Computed values

Formula & Space group & System & Theory & Remark & Result & measured \\
\hline
ZnPb₂SSe₂ & Imm2, No. 44 & - & DFT (PBEsol) & - & atomic volume 24.0 Å³ per atom & - \\
Ga3BN2P2 & P-4m2 & - & DFT (PBEsol) & - & Debye temperature (elastic) 607.4 K & - \\
SnAlAg & F4̄3m, No. 216 & - & DFT (PBEsol) & - & Debye temperature (elastic) 176.8 K & - \\
NbTaMo₂C₄ & Pmm2, No. 25 & in the unit cell of Ti₂TaNbC₄ & hybrid DFT (HSE06) & - & N(E) within ~0.2 eV of E_F 0.393 states/eV per atom & - \\
CdSO₄ & Pmn2₁, No. 31 & in the unit cell of MgSO₄ & DD-r2SCANH & - & calculated minimum direct band gap 7.973 eV & - \\
K2ThCu2S4 & C2/m & at 6 GPa & DFT (r2SCAN) & without LO-TO splitting & highest Γ-point phonon frequency 338 1/cm & - \\
ZrYB₄ & P6/mmm, No. 191 & periodic 1/1 multilayer & MACE-MPA-0 (machine-learned potential) & - & c44 191.6 GPa; Poisson's ratio (Voigt–Reuss–Hill average) 0.177; longitudinal acoustic velocity (polycrystalline average) 9.174 km s⁻¹; S-wave velocity of the polycrystalline material 5.748 km s⁻¹; Debye temperature (elastic) 845.8 K & - \\
Ba₂Sb & I4/mmm, No. 139 & -1.5% strain applied along the [110] axis & DFT (r2SCAN) & - & atomic volume 43.2 Å³ per atom & - \\
PbSnSSe & P21/m & - & PET-OMAD-S (machine-learned potential) & - & K_0 52 GPa & - \\
Sr3CaBr8 & I4/mmm & - & DFT-LDA & - & formation energy -2.59 eV atom⁻¹ & - \\
BAl₃P₂As₂ & Pmm2, No. 25 & - & DFT (PBEsol) & doubtful & static relative permittivity 11.8 & - \\
In₆P₅As & Pmm2, No. 25 & - & DFT (PBEsol) & - & hole effective mass (harmonic mean over directions) 0.087 m0; shear modulus (VRH average) 31.32 GPa; VRH-averaged elastic modulus E 80.95 GPa; Poisson's ratio (Voigt–Reuss–Hill average) 0.292; calculated Vickers hardness (empirical relation) 4.730 GPa & - \\
LiNaKCsTe₂ & Pmm2, No. 25 & - & DFT (r2SCAN) & - & mass density 3.505 g/cm^3; mean nearest-neighbour distance 3.260 Å; average bond length from Na to its 4 closest atoms 3.033 Å; average bond length from Li to its 4 closest atoms 3.033 Å & - \\
Ti3WCo2 & P4/mmm & - & DFT (r2SCAN) & - & cell length a 3.043 Å; lattice parameter c 9.035 Å; mass density 8.841 g/cm^3; mean nearest-neighbour distance 2.607 Å; average bond length from W to its 8 closest atoms 2.677 Å & - \\
MgCa & Pm3̄m, No. 221 & in the unit cell of CaZn & HSE12s & - & calculated band gap 0.00 eV & - \\
SnCdCa₂N & P4/mmm, No. 123 & - & MACE-MPA-0 (machine-learned potential) & - & c44 40.49 GPa; Poisson's ratio (Voigt–Reuss–Hill average) 0.277; longitudinal acoustic velocity (polycrystalline average) 4.356 km s⁻¹; S-wave velocity of the polycrystalline material 2.419 km s⁻¹; Debye temperature (elastic) 285.5 K & - \\
δ-Ni₃Ta & - & - & DFT (r2SCAN) & without LO-TO splitting & highest Γ-point phonon frequency 269 1/cm & - \\
MgCu2HfTe4 & I-42m & - & PET-OMat-S (machine-learned potential) & without LO-TO splitting & highest Γ-point phonon frequency 236 1/cm & - \\
ZnNiAuHf & F4̄3m, No. 216 & - & DFT (r2SCAN) & without LO-TO splitting & highest Γ-point phonon frequency 155 1/cm & - \\
InGaZnO4 & R3m & - & DD-r2SCANH & - & calculated band gap 4.02 eV & InGaZnO4 (R-3m): band gap = 3.27 eV (powder, optical gap) \\
Heusler SnCo₂Ti & Fm3̄m, No. 225 & - & PBEsol+SOC & - & magnetic moment per atom 0.50 Bohr magnetons per atom & saturation moment per atom = 0.4925 μB (L2_1 Heusler, 5 K, SQUID magnetometry) \\
Cs2Sb2OTe3 & P1 & - & DFT-LDA & - & calculated band gap 1.21 eV & - \\
MoTaAs₂ & Imm2, No. 44 & - & DFT (PBEsol) & - & formation energy -0.42 eV atom⁻¹ & - \\
Sc4C2SbTe & P-6m2 & - & vdW-DF2 & - & N(E) within ~0.2 eV of E_F 0.353 states/eV per atom & - \\
Pt2Mo-type Ni₂Mo & - & - & DFT (PBEsol) & - & calculated band gap 0.00 eV & - \\
LuNaCs₂I₆ & Fm3̄m, No. 225 & - & N12 & doubtful & hole effective mass (harmonic mean over directions) 1.065 m0 & - \\
cubic AlPt₃ & - & uniaxial [111] strain of -2.25%, laterally clamped & MACE-MPA-0 (machine-learned potential) & - & lowest optical-branch frequency at the BZ center (negative for an imaginary mode) 97.12 1/cm & - \\
Pt₂Ta & Cmcm, No. 63 & -0.75% strain applied along the [100] axis & DFT (r2SCAN) & - & lowest optical-branch frequency at the BZ center (negative for an imaginary mode) -32.95 1/cm & - \\
normal spinel Al₂MgO₄ & - & -1.5% strain applied along the [111] axis & SCAN & - & calculated minimum direct band gap 6.158 eV & - \\
CuNb₇ & P4/mmm, No. 123 & - & hybrid DFT (HSE06) & without LO-TO splitting & highest Γ-point phonon frequency 241 1/cm & - \\
Ba2PbSnSe3S & Pm & - & DD-r2SCANH & - & calculated minimum direct band gap 2.135 eV & - \\
rock-salt HfN & Fm3̄m, No. 225 & uniaxial [111] strain of +1.6%, laterally clamped & DFT (PBEsol) & - & phonon-induced electrical resistivity parallel to the basal plane at 300 K 12.04 μΩ cm; c-axis ρ_e-ph at 300 K 11.89 μΩ cm; electron-phonon coupling constant λ 0.742; electronic MFP λ_e (T = 300 K) 5.684 nm & unstrained HfN (NaCl type, Fm-3m): resistivity = 32 μΩ cm; unstrained HfN (fcc, Fm-3m): resistivity = 33 μΩ cm \\